Simulation summary

When the (001) surface of YbSi (Cmcm, #63) (film thickness 9.6 Å) is calculated with PET-OMat-S (machine-learned potential), the surface energy is 1.26 J/m2.

We ran GGA-PBE on a V_Sb⁰ center (site 2 of 4) in GaAl₅P₂Sb₄ (Cm, #8) (36-atom supercell, elemental reference states) (remark: doubtful: it includes the strain energy of another functional's geometry) and found that its defect formation energy is 2.11 eV.

When a N_O center (site 2 of 4) in GeSi₃O₈ (C2, #5) (N doping level: 12.5%) is calculated with GGA-PBE, the net spin moment of the cell is 1 μB and the largest spin moment on one atom is 0.562 μB.

When a Gaᵢ⁰ center in In₂ScGaO₆ (R3, #146) (40-atom supercell, elemental reference states) is calculated with r²SCAN (remark: doubtful: it includes the strain energy of another functional's geometry), the defect formation energy is 5.00 eV.

We ran PET-OMat-S (machine-learned potential) on a Cuᵢ⁰ center in NbWSe₃Te (P3m1, #156) (24-atom supercell, elemental reference states) (remark: doubtful: it includes the strain energy of another functional's geometry) and found that its defect formation energy is 0.74 eV.

When a sheet of BiSbBr6 (C2) (2 layers) is calculated with HSE06+D3(BJ), the calculated smallest direct gap is 3.176 eV.

We ran SCAN on a V_Ti⁰ center (site 2 of 2) in BaSr₂Ti₂SnO₉ (P3m1, #156) (30-atom supercell, elemental reference states) (remark: doubtful: it includes the strain energy of another functional's geometry) and found that its defect formation energy is 15.61 eV.

We ran GGA-PBEsol on the (100) surface of CuAl₆ (C2/m, #12) (film thickness 16.8 Å) and found that its surface energy is 1.10 J/m2.

We ran GGA-PBEsol on a sheet of NbW₃Te₂S₂Se₄ and found that its density of states within about 0.4 eV of the Fermi level is 0.580 states/eV per atom and its energy of mixing from NbW3S4Se4 and NbW3Te4Se4 as such sheets is 9.192 meV/atom.

We ran MACE-MPA-0 (machine-learned potential) on the (11-20) surface of Au3AgIn (P3m1) (6.9 Å film) and found that its surface energy is 0.59 J/m2.

When SrSi₂ (strontium disilicide) (P4₃32, #212) is calculated with GGA-PBEsol, the energy of formation is -0.42 eV/atom. Experiment gives SrSi2 (I41/amd) a formation enthalpy of -120.9 kJ/mol (298 K, Knudsen effusion mass spectrometry and weight loss).

When the (010) surface of Zn4S2SeTe (Cm) (8.1 Å film) is calculated with PET-MAD-S 1.6+D3(BJ) (machine-learned potential), the surface energy is 0.55 J/m2.

We ran GGA-PBEsol on a Sb_Mo center (site 2 of 2) in TiMo₃N₄ (P-6m2, #187) (1-in-12 replacement) and found that its substitution energy is 4.87 eV.

When C15 ZrV₂ (Fd-3m, #227) is calculated with LAK, the density of states within about 0.4 eV of the Fermi level is 2.019 states/eV per atom.

We ran PET-OMat-S (machine-learned potential) on ScNbCo₂Sb₂ (R3m, #160) and found that its energy of formation is -0.59 eV/atom.

We ran r2SCAN+rVV10 on ZrSn2Se6 (C2/m) (remark: doubtful: the k-points may have missed a band edge, or a crossing of bands) and found that its calculated band gap is 0.28 eV.

We ran GGA-PBEsol on a Zn_Cr center in Nb₂CrCo₃ (P6₃/mmc, #194) (Zn doping level: 16.7%) and found that its density of states within about 0.4 eV of the Fermi level is 1.256 states/eV per atom.

When the (11-20) surface of HfZr (P-6m2, #187) (film thickness 7.9 Å) is calculated with r²SCAN (remark: doubtful: it includes the strain energy of another functional's geometry), the surface energy is 1.87 J/m2.

We ran vdW-DF-cx on the (100) surface of LiAgSe (P2₁, #4) (film thickness 4.1 Å) and found that its electron affinity is 2.57 eV.

When the (111) surface of TaRu3 (Pm-3m) (8.9 Å film) is calculated with r²SCAN (remark: doubtful: it includes the strain energy of another functional's geometry), the surface energy is 2.46 J/m2.

We ran GGA-PBEsol on Ta substituting for Ti (site 1 of 2) in Ti4Si3Ge (P2/m) (6.25% Ta) and found that its density of states within about 0.4 eV of the Fermi level is 0.582 states/eV per atom.

When the (001) surface of cubic ruthenium diselenide (film thickness 5.9 Å) is calculated with GGA-PBEsol, the mean distance to the nearest neighbour is 2.387 Å, the distance between the film's outermost nuclei is 4.335 Å and the shortest distance between two atoms is 2.376 Å.

When a neutral N vacancy in ScInN2 (R-3m) (28-atom cell, from the pure elements) is calculated with LDA (remark: doubtful: it includes the strain energy of another functional's geometry), the defect formation energy is 3.20 eV.

We ran GGA-PBEsol on monoclinic GaAlO₃ (C2/m, #12) and found that its shortest distance between two atoms is 1.767 Å.